r²SCAN run on TiTa₃ [No. 71], 8 GPa finished: mean atomic volume = 17.0 A^3/atom
LDA run on TiIr₂In [No. 225] finished: mean atomic volume = 15.2 A^3/atom
SevenNet-0 (machine-learned potential) run on NaMgAsO₄ [No. 82] finished: formation energy from the elements = -1.95 eV per atom
HSE06 run on MgGeP₂ [No. 122] finished: calculated bandgap = 2.11 eV; vs expt.: MgGeP2 (sphalerite, F-43m): band gap = 2.0 eV
PET-OMat-S (machine-learned potential) run on NaLiAu2Pb2Te4 [P2], -3% uniaxial strain along [100], other dimensions held finished: energy relative to the unstrained structure = 3.750 meV atom⁻¹, stress along the uniaxial loading direction (positive for tension) = -1.279 GPa
HSE06 run on In₃P₂Sb [No. 119], 3 GPa finished: calculated Eg^dir = 0.858 eV
AM05+SOC run on Co₂In₃ [No. 164] finished: N(E) within ~0.2 eV of EF = 0.998 states/eV per atom, largest on-site spin moment = 0.417 μ_B, largest orbital moment magnitude on any atom = 0.049 μ_B
r²SCAN run on Ca₂ZnSi [No. 38] finished: electron-phonon coupling parameter = 0.241, 300 K electron mean free path = 8.956 nm
PBEsol+DMFT run on TiPtSi [F-43m] finished: largest lasting magnetic moment of any d shell in the paramagnetic regime = 0.045 μ_B, maximum instantaneous local moment of a d shell = 1.573 μ_B
TASK run on HfHgS₂ [No. 156] finished: me* = 0.54 m₀
LDA run on In₂GaP₃ [No. 119], -0.75% (001) biaxial strain finished: calculated Eg^dir = 0.814 eV
HSE06 run on PdAuCu2 [R3m] finished: mean atomic volume = 14.4 A^3/atom
PBEsol run on LaSbS2F2 [Pmn21], +2.25% biaxial strain in the (001) plane, other dimensions held finished: min. optical phonon freq. at Γ (imag. as negative) = -60.68 cm⁻¹, mean high-frequency relative permittivity = 6.709, direction-averaged n(0) = 2.590
PBEsol run on ZnSe [No. 156] finished: mean atomic volume = 22.4 A^3/atom; vs expt.: ZnSe (F-43m): volume = 22.55 Å³/atom (diffraction)
r²SCAN run on MgCdTe₂ [No. 115] (remark: without LO-TO splitting) finished: maximum zone-center phonon frequency (no LO-TO splitting) = 279 cm⁻¹
SevenNet-l3i5 (machine-learned potential) run on LiRuP₂O₆ [No. 146] (remark: doubtful: it relaxed to a cell whose proportions differ from the given one's by over 8%) finished: mean atomic volume = 20.5 A^3/atom